PW91 gives a neutral Pb vacancy (site 2 of 3) in Pb3Sn2S4Se (Cm) (30-atom cell, from the pure elements) an E_f of 1.61 eV.
GLLB-SC gives a sheet of GeO (P4/nmm) (2 layers) an electron effective mass m* of 0.52 m_0.
optB88-vdW predicts that a sheet of InGaSSe (P3m1) (4 layers) has a computed min. direct gap of 0.885 eV.
DFT-PBE predicts that MgSn2ZnO4 (P4/mmm, no. 123) has a density of states N(E) averaged over approximately EF ± 0.4 eV of 0.170 states/eV per atom.
Measurements on MgTiO3 (R-3) find a volume of 10.26 Å³/atom (diffraction). SevenNet-l3i5 (machine-learned potential) gives geikielite (MgTiO3) (R-3) a volume of 10.5 Å3/atom.
DFT-PBEsol predicts that V_Te^{0} (next to 4 Te and 2 Zr) in a sheet of zirconium pentatelluride (simulation box of 36 atoms) has a computed occupied-unoccupied gap of 0.000 eV.
PET-OMat-S (machine-learned potential) predicts that the PtCoGeSi (110) surface (P4mm, no. 99) (slab thickness = 7.0 Å) has a surface energy σ of 0.70 J/m^2.
optB88-vdW predicts that a 2D slab of CuCrBr4 (P2/m, no. 10) (2 layers thick) has a net magnetization of 0.50 μ_B/atom.
PBE+D3(BJ) predicts that ordered GeS0.5Se1.5 (P3m1, no. 156) has a density of states N(E) averaged over approximately EF ± 0.4 eV of 0.246 states/eV per atom.
DFT (r2SCAN) gives Co substituting for Os in SrCaOsH6 (F-43m) (1 in 4) a net spin magnetisation per cell of 1 μB and a largest local spin magnetic moment μ_spin of 0.636 μB.
revPBE predicts that Ge_Bi (next to 2 La, 7 Li and 1 Y) in Li6LaYBi4 (P2/m, no. 10) (1 of 8 replaced) (remark: doubtful: it includes the strain energy of another functional's geometry) has a ΔE_sub of 0.62 eV.
RPBE predicts that a neutral N vacancy (next to 1 Ge and 2 Si) in GeSi5N8 (I-4) (28-atom cell) has a net spin magnetisation per cell of 0.999 μB and a largest local spin magnetic moment μ_spin of 0.160 μB.
r2SCAN+SOC gives Y2Th6P15Cl (Cm, no. 8) (remark: doubtful: the average over energy may be far from the value at the Fermi level itself, and can even change the other way) a density of states N(E) averaged over approximately EF ± 0.4 eV of 0.149 states/eV per atom.
PBE+D3 predicts that GeSSe (P2/m, no. 10) (remark: doubtful) has a density of states N(E) averaged over approximately EF ± 0.2 eV of 0.102 states/eV per atom.
PBE+D3(BJ) gives BiSbBr6 (C2) a directional harmonic mean hole mass ⟨1/mh*⟩⁻¹ of 2.070 m_0, a Hill-averaged shear modulus GH of 5.64 GPa, a polycrystalline Young's modulus (Hill) of 14.48 GPa, a maximum zone-centre phonon frequency ω_max of the modelled cell of 179.7 cm⁻¹, an alloy formation enthalpy from the C2/m parent compounds BiBr3 and SbBr3 of 0.188 meV atom⁻¹ and a ν (Hill average) of 0.284.
vdW-DF-C09 predicts that F_i^{0} in Ba2TiPbO6 (P4mm, no. 99) (vs. pure elements, 30 atoms/cell) (remark: doubtful: it includes the strain energy of another functional's geometry) has an E_f of -0.95 eV.
DFT-PBEsol predicts that sodium indate (R-3m, no. 166) has a static relative permittivity of 10.4.
DFT-PBE gives HfTiCo3GeSi3 (Pm, no. 6) a volumetric mass density of 7.547 g/cc, an average distance from each atom to its closest neighbor of 2.397 Å, a lattice parameter along the a axis of 5.971 Å, a b-axis length of 3.906 Å, a c-axis lattice parameter of 6.008 Å and a cell angle beta (conventional cell) of 118.4 degrees.
PW91 gives the rutile tin dioxide (001) surface (P4_2/mnm, no. 136) (slab thickness = 9.6 Å) (remark: doubtful: it includes the strain energy of another functional's geometry) a surface energy σ of 1.76 J/m^2.
optB88-vdW gives the β-strontium disilicide (100) surface (slab thickness = 4.4 Å) (remark: doubtful) a density of states N(E) averaged over approximately EF ± 0.2 eV of 0.694 states/eV per atom.
HSE06+D3(BJ) predicts that a 2D slab of ordered In0.5Ga0.5S (P6_3mc, no. 186) (4 layers thick) (remark: doubtful) has an electron affinity χ of 5.09 eV.
DFT-PBE gives Nb_Mo in a sheet of zirconium molybdate (25% Nb doping) (remark: doubtful) an electron affinity χ of 8.25 eV.
PBE+D3(BJ) predicts that Te_Se^{0} (next to 6 Sb) in ScSbSe2Te (R3m, no. 160) (vs. pure elements, 30 atoms/cell) has an E_f of 0.58 eV.
DFT (LDA) gives the C54-titanium disilicide (001) surface (slab thickness = 8.5 Å) a surface energy σ of 2.25 J/m^2.
DFT-PBEsol gives H_O in α-quartz silica (1 of 18 replaced) a c-axis lattice parameter of 5.395 Å, an avg. dopant–NN distance (2 neighbors) of 1.865 Å and a change in average atomic volume of 4.564 %.
DFT-PBEsol gives Hf_Nb in A15 triniobium aluminide (Pm-3n, no. 223) (1 of 24 replaced) a lattice parameter along the a axis of 5.153 Å, an avg. dopant–NN distance (14 neighbors) of 3.019 Å and a change in average atomic volume of 0.756 %.
PBE+D3(BJ) predicts that the ordered Sn0.25Si0.25Ge0.5 (11-20) surface (R3m, no. 160) (H-terminated 4.1 Å slab) has a computed band-gap energy of 1.98 eV.
DFT-PBE gives V_Sn^{0} in ordered Sn0.5Ge0.5O2 (Cmmm, no. 65) (vs. pure elements, 24 atoms/cell) an E_f of 10.34 eV.
Experiment gives MoSi2 (I4/mmm) a work function of 4.5 eV. DFT-PBEsol gives the C40 molybdenum disilicide (0001) surface (slab thickness = 13.1 Å) a WF of 4.26 eV.
DFT (r2SCAN) predicts that InGa5As6 (P3m1, no. 156) has a lattice parameter along the a axis of 4.044 Å and a c-axis lattice parameter of 20.06 Å.
DFT-PBE predicts that the ordered W0.5Mo0.5 (001) surface (Imma, no. 74) (slab thickness = 17.8 Å) has a density of states N(E) averaged over approximately EF ± 0.2 eV of 0.631 states/eV per atom.
HSE06@PBE predicts that the SrBiSbO6 (11-20) surface (P312, no. 149) (slab thickness = 5.4 Å) has an ionisation energy of 7.92 eV.